DFT results

Q: What does DFT (PBEsol) give for SrCaNCl (P-6m2, hexagonal) (remark: without LO-TO splitting)?
A: The highest optical phonon frequency at Γ is 480 cm⁻¹.

Q: What does DFT (LDA) give for hexagonal gallium phosphide (biaxially strained by +1.2% in the (10-10) plane)?
A: The mean atomic volume is 20.4 Å³/atom.
Measurements on unstrained GaP (F-43m) find a volume of 20.24 Å³/atom (diffraction).

Q: What does DFT (r2SCAN) give for MgTi2Ir (Fm-3m, cubic)?
A: The density of states within about 0.2 eV of the Fermi energy is 0.911 states/eV per atom, the avg. Fermi velocity vF is 2.251 10⁵ m/s, the Drude plasma energy ħω_p averaged over directions is 3.048 eV and the product of resistivity and electron mean free path, averaged over directions is 14.20 10⁻¹⁶ Ω m².

Task: estimate the vdW-DF2 result for ordered Zn0.25Cd0.75S0.5Se0.5 (Cm, monoclinic).
Answer: mean atomic volume 28.4 Å³/atom

Q: What does PET-MAD-S 1.6 (machine-learned potential) give for Ti4BN3 (Pm-3m, cubic)?
A: The polycrystalline P-wave velocity is 9.763 km s⁻¹, the polycrystalline transverse sound velocity is 5.861 km s⁻¹ and the elastic-constant Debye temperature TD is 897.3 K.

Task: estimate the PBEsol+U+SOC result for Cd2MnS3 (P6_3mc, hexagonal) (remark: not the ground state).
Answer: hole effective mass (harmonic mean over directions) 0.382 m_e, maximum local spin moment 4.602 μ_B and magnitude of the largest atomic orbital magnetic moment 0.002 μ_B

Q: What does DFT (PBEsol) give for ordered CdS0.25Se0.75 (Pm, monoclinic) (biaxially strained by +1.6% in the (001) plane)?
A: The ΔE vs. the undeformed cell is 3.127 meV atom⁻¹ and the mean in-plane stress σ∥ (positive = tensile) is 1.155 GPa.

Q: What does hybrid DFT (HSE06) give for ordered Cs1.5Rb0.5Te (P-4m2, tetragonal) (biaxially strained by -1.5% in the (001) plane)?
A: The computed minimum vertical band gap is 2.591 eV, the ΔE vs. the undeformed cell is 1.607 meV atom⁻¹ and the mean in-plane stress σ∥ (positive = tensile) is -0.298 GPa.